[r2SCAN+D4] In5N2P3 [Cm], (010) surface, 3.9 Å film: calculated minimum direct band gap = 1.901 eV
[DFT-LDA] BaSrGeO4 [P21/m, monoclinic], neutral Ba_i, relative to the pure elements, supercell of 28 atoms (remark: doubtful: it includes the strain energy of another functional's geometry): E_f = 0.12 eV
[DFT-LDA] AgInSe2, (11-20) film, about 9 Å thick (on the ordered crystal's own axes): calculated minimum direct band gap = 0.571 eV
[r2SCAN+D3(BJ)] Na2TiF6 [P-31m], neutral Ti-on-Na antisite, 27-atom cell, from the pure elements (remark: doubtful: the run may have ended in a false, metastable or unconverged electronic or spin state): E_f = 0.74 eV
[DFT (PBEsol)] ordered Hg0.25Mg0.75Te [Pmm2, orthorhombic]: bulk modulus B_0 = 38 GPa
[DFT (PBEsol)] CoAg [P3m1, trigonal]: formation energy from the elements = 0.27 eV/atom
[HSE06 hybrid DFT] Hg2As3Br [C2/c, monoclinic] (remark: doubtful: it includes the strain energy of another functional's geometry): formation energy from the elements = -0.23 eV/atom
[HSE12s] (0 1 0)-oriented Pd2Au3Sn2 surface [C2/m, monoclinic], 8.7 Å slab: calculated band gap E_g = 0.00 eV
[PBEsol+D3(BJ)] (1 0 0)-oriented BaH2TeO2F4 surface [Pmn21, orthorhombic], 12.3 Å slab: calculated band gap E_g = 4.82 eV [measured: bulk BaH2TeO2F4 (Pmn21): optical gap = 5.9 eV]
[SevenNet-l3i5 (machine-learned potential)] Hf2V2C3 [C2/m, monoclinic]: V/N = 12.1 Å3/atom
[HISS] D019 WIr3 [P63/mmc], Ni substituting for W, 1 in 6: density of electronic states g(E) within roughly 0.4 eV on either side of the Fermi level = 0.284 states/eV per atom, near-E_F spin polarization = 0.20 %, total spin moment m_s of the cell = 2.006 μB, largest local spin magnetic moment μ_spin = 1.617 μB
[DFT-LDA] (11-20)-oriented SrBeSbH surface [P3m1, trigonal], 12.6 Å slab: ionisation energy = 4.45 eV
[r2SCAN+rVV10] MnPt5 [C2/m] (remark: not the ground state): net spin moment = 0.78 μB/atom
[rVV10] ScBiSb2Se6 [Cm, monoclinic]: average electron effective mass = 0.33 m_e
[DFT (PBEsol)] Hf6GeAs2 [P-62m, hexagonal]: formation energy from the elements = -0.77 eV/atom
[TASK] RhTeBr [C2/m, monoclinic], 2D slab, number of layers: 3: hole effective mass m_h* harmonically averaged over directions = 2.353 m_e